We ran PBEsol on orthorhombic PdPt3 in Cmmm, #65 ([100] axis strained uniaxially by -0.5%) and found that its cell length a is 5.510 angstrom, its b lattice parameter is 7.833 angstrom, its unit-cell edge length c is 2.757 angstrom, its mass density is 19.30 g cm⁻³, its mean nearest-neighbour (NN) spacing is 2.755 angstrom and its minimum first-shell coordination distance d_min of Pd is 2.755 angstrom. When rhombohedral BF2O3RbZn2 in R32, #155 is calculated with SCAN, the calculated band gap is 3.97 eV. When orthorhombic Ge7Si in Cmm2, #35 (-1% (001) biaxial strain) is calculated with PBEsol, the strain energy per atom is 2.439 meV/atom and the mean in-plane stress (negative in compression) is -1.741 GPa. We ran PBEsol on orthorhombic As2Ga2ScTa in F222, #22 and found that its mean atomic volume is 16.6 A^3/atom. We ran r2SCAN on CuInSe2 in P-4m2 and found that its mean atomic volume is 24.6 A^3/atom. When CuInSe2 (I-42d) is measured, the volume is 24.24 Å³/atom (diffraction). We ran PBE on tetragonal As2BaCr2 in I4/mmm, #139 and found that its cell length a is 3.974 angstrom, its unit-cell edge length c is 13.70 angstrom, its mass density is 6.007 g cm⁻³ and its mean nearest-neighbour (NN) spacing is 2.675 angstrom. Experimentally, As2BaCr2 (I4/mmm) has a = 3.963, c = 13.6 Å (tetragonal ThCr2Si2 type, literature experimental lattice parameter). We ran PBE on tetragonal BiNaO6Ti2 in P4mm, #99 (remark: doubtful) and found that its m_e* is 1.04 m_0. When a freestanding sheet of Ge2S3Sn2Te is calculated with rev-vdW-DF2, the cell length a is 3.943 angstrom, the b lattice parameter is 4.697 angstrom, the mean nearest-neighbour (NN) spacing is 2.563 angstrom and the vertical distance between the top and bottom atoms is 8.022 angstrom.